Ga2TeSe (space group P-6m2), at 4 GPa | PET-OMat-S+D3(BJ) (machine-learned potential) | volume: 24.6 Å³ per atom
shandite-type Ni3Pb2Se2 (space group R-3m) | MACE-MPA-0 (machine-learned potential) | volume: 19.4 Å³ per atom; vs experimental value: volume = 18.59 Å³/atom (diffraction)
CdHgZnTe<sub>3</sub> (cadmium mercury zinc telluride) (space group Imm2, No. 44), biaxial ε<sub>∥</sub> = +1.5%, (001) plane | r2SCAN meta-GGA | volume: 33.3 Å³ per atom
AgCd (space group Pm-3m) | DFT-LDA | volume: 17.5 Å³ per atom; vs experimental value: volume = 18.46 Å³/atom (diffraction)
LuAlO<sub>3</sub> (lutetium aluminum oxide) (space group R32, No. 155) | r2SCAN meta-GGA | volume: 11.0 Å³ per atom
GeVCSn (space group R3m, No. 160) | rev-vdW-DF2 | volume: 17.9 Å³ per atom
CoNi<sub>3</sub>Si<sub>8</sub> (cobalt nickel silicide) (space group Pm-3m, No. 221), biaxial ε<sub>∥</sub> = +0.5%, (001) plane | r2SCAN meta-GGA | volume: 12.8 Å³ per atom
Pb<sub>2</sub>NCl (space group P-4m2, No. 115) | GGA-PBEsol | volume: 25.6 Å³ per atom